Ga3Hf2Zr [Cmmm], under biaxial strain of +2.25% in the (001) plane; rMS-RPBEl; average volume per atom: 19 Å³/atom
AgLu2Pd [P4/mmm]; r2SCAN (remark: without LO-TO splitting); highest phonon wavenumber at q = 0 (without LO–TO splitting): 127 cm⁻¹
HgSe2Sn [Pmmn]; rVV10; average volume per atom: 29 Å³/atom
BRu [P6_3/mmc]; PBEsol+SOC; E_f: -0.2 eV/atom
Mg3STe2 [P-3m1], under biaxial strain of -1% in the (10-10) plane; PBEsol (remark: without LO-TO splitting); highest phonon wavenumber at q = 0 (without LO–TO splitting): 306 cm⁻¹
Al4AsS3 [I4/mmm], uniaxially strained by +1.2% along [001]; HSEsol; N(E) within ~0.2 eV of EF: 0.295 states/eV per atom; strain energy per atom: 1.114 meV per atom; stress along the uniaxial loading direction (positive for tension): 1.642 GPa
AgAlCd2Se4 [I-42m]; rSCAN (remark: doubtful: it includes the strain energy of another functional's geometry); E_f: -0.7 eV/atom
cubic perovskite CaFeO3 [Pm-3m]; r2SCAN; average volume per atom: 11 Å³/atom
LaNiCuSi2 [I-4m2]; PBEsol+DMFT; max. long-lived d moment (PM state): 0.060 μ_B; largest instantaneous d-shell magnetic moment: 0.981 μ_B; quasiparticle mass renormalization: 1.112
Lu6TeO12 [R-3], on the lattice of Y6TeO12; PBEsol; softest optical mode frequency at q = 0 (negative if unstable): 76.48 cm⁻¹
YScPt2Sb2 [P-4m2]; PBEsol; polycrystalline transverse sound velocity: 2.421 km/s; elastic-constant Debye temperature TD: 286.6 K
Al3GaN4 [C2/m], under biaxial strain of -0.5% in the (001) plane; LDA; calculated energy gap: 3.1 eV [measured: Al3GaN4 (alloy, P63mc): band gap 5.2 eV (film, doped, 295 K, photoluminescence)]
AlFeMnMo [P4mm], under biaxial strain of +1.2% in the (100) plane; PBEsol; softest optical mode frequency at q = 0 (negative if unstable): 122.7 cm⁻¹
CuGa4Ir [P4/mmm]; HSE06; softest optical mode frequency at q = 0 (negative if unstable): 83.53 cm⁻¹
Ag2B2S2SeTe [C2], under biaxial strain of +2.4% in the (001) plane; r2SCAN; calculated energy gap: 1.6 eV
B2 NiMn [Pm-3m]; AM05; average volume per atom: 12 Å³/atom [measured: volume 13.23 Å³/atom (diffraction)]